First-principles data

With r2SCAN+rVV10, we obtain for Sc3NiC4 (Immm) a mean atomic volume of 11.0 Å3/atom.
With PET-OMAD-S+D3(BJ) (machine-learned potential), we obtain for rhombohedral BiSnSe₃ (R-3) a mean atomic volume of 26.5 Å3/atom.
Calculations on delta-WN (P-6m2) with r²SCAN yield a mean atomic volume of 10.2 Å3/atom. Experimentally, it has a volume of 10.23 Å³/atom (diffraction).
Calculations on orthorhombic Ag₅Pt₂Ni₂ (Immm) with EAM (force field) yield a mean atomic volume of 15.0 Å3/atom.
Calculations on orthorhombic ZnCo₂Sc₂ (Immm) with PET-OMat-S (machine-learned potential) yield a mean atomic volume of 15.8 Å3/atom.
Calculations on orthorhombic ordered Cs₀.₇₅K₀.₂₅ScTe₂ (Imm2) with r²SCAN yield a mean atomic volume of 35.5 Å3/atom.
With MACE-MPA-0 (machine-learned potential), we obtain for Sr2Rh3Sb4 (Fmmm) a mean atomic volume of 24.9 Å3/atom.
Calculations on monoclinic HgCdMgTe₃ (Cm) with r²SCAN yield a mean atomic volume of 34.8 Å3/atom.
With PET-OMat-S+D3(BJ) (machine-learned potential), we obtain for monoclinic Al₃Zn₂MgSb₃Te₃ (Cm) a mean atomic volume of 29.4 Å3/atom.
With SevenNet-l3i5 (machine-learned potential), we obtain for orthorhombic BiSc₈SbTe₆ (Immm) a mean atomic volume of 25.6 Å3/atom.
With rVV10, we obtain for triclinic PtTeS₄ (P-1) a mean atomic volume of 22.6 Å3/atom.
Calculations on hexagonal MoLiRbO₄ (P6₃) with HSE yield a mean atomic volume of 18.5 Å3/atom.
With r²SCAN, we obtain for tetragonal GeTe (P4/m) a mean atomic volume of 32.6 Å3/atom. When GeTe (Fm-3m) is measured, the volume is 27.16 Å³/atom (diffraction).
With r²SCAN, we obtain for monoclinic ordered CdS₀.₄Se₀.₂Te₀.₄ (Cm) a mean atomic volume of 29.7 Å3/atom.
Calculations on tetragonal Ag₄Cu₄Rh (I4/mmm) with r²SCAN yield a mean atomic volume of 14.3 Å3/atom.
Calculations on tetragonal Si₄CGe₃ (I-42m) with GGA-PBEsol yield a mean atomic volume of 17.8 Å3/atom.